Calculated properties

According to PBE, diamond-cubic Ge (space group Fd-3m) has a V/N of 23.9 A^3/atom. When it is measured, the volume is 22.63 Å³/atom (diffraction).

According to PET-OMat-S (machine-learned potential), orthorhombic InGaAsSb (space group Pmm2, no. 25) has a V/N of 29.9 A^3/atom.

According to PBE, rhombohedral CaSnS3 (space group R3m, no. 160) has a V/N of 23.2 A^3/atom.

At the PET-OMAD-S (machine-learned potential) level, ZrTaTi2Si4 (space group Pmmm) shows a V/N of 15.4 A^3/atom.

According to PBEsol, hexagonal TaVN2 (space group P-6, no. 174) (-0.75% uniaxial strain along [1-100]) has a V/N of 10.1 A^3/atom.

According to PBEsol, tetragonal B2PN (space group P-4m2, no. 115) (-1.6% biaxial strain in the (001) plane) has a V/N of 8.4 A^3/atom.

According to PBE, SrPbCrNbO6 (space group F-43m) has a V/N of 12.6 A^3/atom.

At the PBE level, monoclinic Sr2ZrRuO6 (space group C2/m, no. 12) shows a V/N of 13.4 A^3/atom.

According to PBEsol, monoclinic Ba3Al2SnO8 (space group Cm, no. 8) has a V/N of 13.6 A^3/atom.

At the LDA level, orthorhombic MgZn6O7 (space group Imm2, no. 44) shows a V/N of 11.4 A^3/atom.

According to PBE, CaHfO2S (space group P4/mmm) (at 6 GPa) has a V/N of 16.3 A^3/atom.

According to PBE, tetragonal Sr2RuNbO6 (space group P4/mmm, no. 123) (-1% uniaxial strain along [110]) has a V/N of 12.9 A^3/atom.

According to PBE, CaSrTi2O6 (space group P4mm) (+1.5% biaxial strain in the (001) plane) has a V/N of 12.3 A^3/atom.

According to PET-OMat-S (machine-learned potential), rhombohedral PbSnO3 (space group R3m, no. 160) has a V/N of 14.4 A^3/atom. In the lab, PbSnO3 (Fd-3m) shows a volume of 15.39 Å³/atom (diffraction).

At the PET-MAD-S 1.6 (machine-learned potential) level, monoclinic PbSi3Ge4 (space group Pm, no. 6) shows a V/N of 23.8 A^3/atom.

According to PBE+D3(BJ), ZrS2 (space group P-3m1) (-0.5% biaxial strain in the (0001) plane) has a V/N of 21.6 A^3/atom.

At the PBE level, cubic CdS (space group F-43m, no. 216) (-0.75% uniaxial strain along [111]) shows a V/N of 25.8 A^3/atom. As measured, unstrained CdS (F-43m) has a volume of 24.81 Å³/atom (diffraction).

According to PBEsol, orthorhombic RuNi3Si8 (space group Cmmm, no. 65) (+0.5% biaxial strain in the (001) plane) has a V/N of 13.5 A^3/atom.

At the SevenNet-l3i5 (machine-learned potential) level, orthorhombic MgZnO2 (space group Pmn2_1, no. 31) shows a V/N of 12.3 A^3/atom.

At the AM05 level, antifluorite Cu2Se shows a V/N of 16.1 A^3/atom. In the lab, Cu2Se (F-43m) shows a volume of 16.60 Å³/atom (diffraction).

At the LDA level, rhombohedral CdZnTe2 (space group R3m, no. 160) shows a V/N of 29.8 A^3/atom.

According to PET-OMat-S (machine-learned potential), orthorhombic Ga2AlPAs2 (space group Imm2, no. 44) (-0.5% biaxial strain in the (001) plane) has a V/N of 22.6 A^3/atom.

According to MACE-MPA-0+D3(BJ) (machine-learned potential), H2S (space group P42nm) has a V/N of 14.3 A^3/atom. Measurements on H2S (P42) find a volume of 15.50 Å³/atom (diffraction).

According to PET-OMat-S (machine-learned potential), AlIn (space group P4/mmm) (+4.5% uniaxial strain along [001]) (remark: doubtful: it relaxed to a cell whose proportions differ from the given one's by over 8%) has a V/N of 22.4 A^3/atom.